DFT results

formula; symmetry; case; functional; remark; result; experiment
Cd3ZnSe4; P3m1, #156; -; PBE; -; "theoretical widest gap near the Fermi level 0.688 eV; theoretical gap between filled and empty levels 0.688 eV"; -
KCl; Immm, #71; oxygen substitutional on chlorine (O(Cl)), -1% biaxial strain in the (110) plane, 1/16 doping; PBE0; doubtful; theoretical widest gap near the Fermi level 4.332 eV; undoped KCl (Fm-3m): band gap 8.5 eV
HfZr3O8; P-4m2, #115; yttrium substitutional on zirconium (Y(Zr)) (site 2 of 2), 1/12 substitution; PBEsol; -; "theoretical widest gap near the Fermi level 4.211 eV; theoretical gap between filled and empty levels 0.000 eV"; -
ScSi2TaO8; I-4m2, #119; germanium substitutional on silicon (Ge(Si)) (site 1 of 2), 1/6 substitution; LDA; -; "theoretical widest gap near the Fermi level 3.521 eV; theoretical gap between filled and empty levels 3.521 eV"; -
rocksalt PbS; -; -; r2SCAN; -; "theoretical widest gap near the Fermi level 0.703 eV; theoretical gap between filled and empty levels 0.703 eV"; band gap 0.4 eV (298 K)
R8 Si; R-3; -; HSE06; -; "theoretical widest gap near the Fermi level 0.244 eV; theoretical gap between filled and empty levels 0.244 eV"; Si (diamond cubic, Fd-3m): band gap 1.12 eV (300 K, absorptance spectroscopy with Tauc analysis)
Bi2Te3; R-3m, #166; chlorine substitutional on tellurium (Cl(Te)) (3-fold site), 1/21 substitution; PBE+D4; -; "theoretical widest gap near the Fermi level 0.282 eV; theoretical gap between filled and empty levels 0.000 eV"; undoped Bi2Te3 (R-3m): band gap 0.15 eV (0 K)
willemite-II Si3N4; I-43d, #220; neutral vacant silicon site (Vac(Si)), 28-atom simulation cell; LDA; -; "theoretical widest gap near the Fermi level 3.336 eV; theoretical gap between filled and empty levels 0.000 eV"; undoped Si3N4 (amorphous): band gap 5.0 eV (stoichiometric)
Föppl-structure LiO; -; sulfur substitutional on oxygen (S(O)), 1/16 substitution; HSEsol; -; "theoretical widest gap near the Fermi level 3.286 eV; theoretical gap between filled and empty levels 3.286 eV"; undoped LiO (P63/mmc): optical gap 3.0 eV (powder, 295 K, UV/Vis diffuse reflectance)
Sc4AlN5; C2/m, #12; -; HSE06; -; "theoretical widest gap near the Fermi level 1.262 eV; theoretical gap between filled and empty levels 1.262 eV"; -
Cs2ScAgCl6; Fm-3m; -; AM05; -; "theoretical widest gap near the Fermi level 3.237 eV; theoretical gap between filled and empty levels 3.237 eV"; -
Mg2AsCl; P3m1, #156; tellurium substitutional on chlorine (Te(Cl)), (0001) biaxial strain ε∥ = -1.2% (ordered-cell indexing), 1 of 9 sublattice sites; PBE; -; "theoretical widest gap near the Fermi level 1.245 eV; theoretical gap between filled and empty levels 0.000 eV"; -
SnSiO4; P2_1, #4; fluorine substitutional on oxygen (F(O)) (site 1 of 4), F doping level: 12.5%; PBEsol; -; "theoretical widest gap near the Fermi level 2.055 eV; theoretical gap between filled and empty levels 0.000 eV"; -
MoSSe; P-6m2, #187; tellurium substitutional on sulfur (Te(S)), 1/8 substitution; PBE0@PBE; -; "theoretical widest gap near the Fermi level 1.778 eV; theoretical gap between filled and empty levels 1.778 eV"; MoSSe (Janus 1H monolayer, P3m1): optical gap 1.75 eV (monolayer, 77 K, photoluminescence)
cotunnite-type BaH2; -; lanthanum substitutional on barium (La(Ba)), 1/8 substitution; r2SCAN; -; "theoretical widest gap near the Fermi level 3.100 eV; theoretical gap between filled and empty levels 0.000 eV"; -
HfTiS4; Pc; -; r2SCAN; -; "theoretical widest gap near the Fermi level 0.778 eV; theoretical gap between filled and empty levels 0.778 eV"; -
InGa2AlO6; R3, #146; germanium substitutional on aluminum (Ge(Al)), 1/4 substitution; PBEsol; -; "theoretical widest gap near the Fermi level 2.204 eV; theoretical gap between filled and empty levels 0.000 eV"; -
AlGaF6; R-3, #148; -; PBE0@PBE; -; "theoretical widest gap near the Fermi level 8.910 eV; theoretical gap between filled and empty levels 8.910 eV"; -
MgCdTe2; R3m; Sb substituting for Mg, under -2% of biaxial strain in the (0001) plane ({111} on the underlying cubic axes), 1 in 7; PBEsol+D3; -; "theoretical widest gap near the Fermi level 1.205 eV; theoretical gap between filled and empty levels 0.000 eV"; -
tetragonal SrC2; I4/mmm; neutral C vacancy, 48-atom cell; PBE; doubtful; theoretical widest gap near the Fermi level 1.171 eV; -
ZrS2; -; neutral vacant zirconium site (Vac(Zr)) in a sheet, 36-atom simulation cell; LDA; doubtful: the moment doesn't fit the electron count, so bands are partly filled on this k-mesh; "theoretical widest gap near the Fermi level 1.100 eV; theoretical gap between filled and empty levels 0.000 eV"; -
BiInO3; R32, #155; neutral oxygen self-interstitial (O(i)), 30-atom simulation cell; PBEsol; -; "theoretical widest gap near the Fermi level 1.211 eV; theoretical gap between filled and empty levels 0.077 eV"; -
ZnSe; Imm2, #44; biaxially strained by -0.75% in the (110) plane; PBEsol; -; "theoretical widest gap near the Fermi level 1.235 eV; theoretical gap between filled and empty levels 1.235 eV"; unstrained ZnSe (zincblende, F-43m): band gap 2.67 eV
InAl3As4; P-43m, #215; germanium substitutional on aluminum (Ge(Al)), 1/12 substitution; PBE; -; "theoretical widest gap near the Fermi level 0.681 eV; theoretical gap between filled and empty levels 0.000 eV"; -